MgCd₂ZnS₄ [P3m1]
functional: r2SCAN
formation energy: -1.03 eV/atom

ZrSe2, sheet
functional: LDA
ionization potential: 5.66 eV

Al₂CS [R3m], under uniaxial strain of +2% in the [112̄0] direction
functional: LDA
remark: without LO-TO splitting
highest zone-center phonon: 748 cm-1

CoBr₂, two-dimensional structure, uniaxial strain of +2.4% parallel to the shortest primitive vector, no Poisson relaxation
functional: revPBE
electron affinity: 5.49 eV

K₃Sb₂Cl₉ [P321]
functional: LDA
lowest optical phonon at the zone centre (negative if imaginary): -59.02 cm⁻¹

argutite (GeO₂), +2% (100) biaxial strain, out-of-plane dimension fixed
functional: PBE
remark: doubtful
static dielectric constant: 17.6
lab value: unstrained GeO2 (P42/mnm): static permittivity = 14.5 (single crystal, in the basal plane, infrared reflectance)

La₃YO₆ [Pm], -1.5% (001) biaxial strain, out-of-plane dimension fixed
functional: BLYP
calculated band gap: 3.87 eV

Mn2HgTe3 [I-4m2], spins ferromagnetic
functional: PBEsol
largest spin moment on one atom: 4.225 μB

HfTa₂NbC₄ [Pmm2]
functional: r2SCAN
density of states within about 0.2 eV of the Fermi level: 0.307 states/eV per atom

tetragonal PbTiO₃ [P4mm], +1.6% (001) biaxial strain, out-of-plane dimension fixed
functional: HSE03
calculated smallest direct gap: 3.261 eV

RbFeSi₃O₈ [C2]
functional: PBE+U
largest spin moment on one atom: 4.270 μB

InGa₂Al₃N₆ [Cm], under 16 GPa pressure
functional: PBE
longest distance from N to its first shell of neighbours: 2.082 Å
change in volume: -7.616 %

ZnO, +2% strain along [112̄0], no Poisson relaxation
functional: Tersoff (force field)
energy relative to the unstrained cell: 2.693 meV/atom
uniaxial stress, positive in tension: 3.474 GPa

GeTe [P6₃/mmc], using the SnTe cell parameters
functional: optB86b-vdW
calculated band gap: 0.73 eV
lab value: unstrained GeTe (amorphous): optical gap = 0.7 eV (amorphous)

Pb₂In₂Se₅ [P3̄m1]
functional: rev-vdW-DF2
lowest optical phonon at the zone centre (negative if imaginary): 27.29 cm⁻¹

Sn₂SiGeO₈ [Pmmm]
functional: r2SCAN
formation energy: -2.03 eV/atom

Mg2ZnO3 [P-3m1], +1% uniaxial strain along [0001]
functional: PBEsol
hole mass (harmonic mean over directions): 1.039 m_e

SrH₄O₃ [Pmc2₁], -1.6% (100) biaxial strain
functional: PBE+D3(BJ)
volume: 9.1 Å³/atom

Ba3Si6N2O12 [P-3], +2% uniaxial strain along [1-100], other dimensions held
functional: PET-MAD-S 1.6 (machine-learned potential)
energy relative to the unstrained cell: 2.719 meV/atom
uniaxial stress, positive in tension: 3.097 GPa

w-BN [P6₃mc], +3% strain along [0001], no Poisson relaxation
functional: non-SCC DFTB (tight binding)
calculated band gap: 7.38 eV
lab value: unstrained BN (hexagonal, P63/mmc): band gap = 6.4 eV (approximate)

AlGa2Sb3 [P3m1]
functional: MACE-MPA-0 (machine-learned potential)
shear modulus (Hill average): 25.55 GPa
Young's modulus (Hill average): 65.61 GPa
elastic constant C11: 91.48 GPa
elastic constant C12: 33.80 GPa
elastic constant C13: 26.82 GPa
elastic constant C33: 97.61 GPa

3C-SiC [F-43m], +2% biaxial strain in the (111) plane
functional: PBE
static dielectric constant: 10.6
lab value: unstrained SiC (3C, F-43m): static permittivity = 9.7 (298 K)

GePb₂ [P3̄m1]
functional: PBE
calculated band gap: 0.00 eV

InAlN2 [Cm], -2.25% uniaxial strain along [010], other dimensions held
functional: PBEsol
mean distance to the nearest neighbour: 1.944 Å
shortest distance from Al to its first shell of neighbours: 1.859 Å
longest distance from Al to its first shell of neighbours: 1.950 Å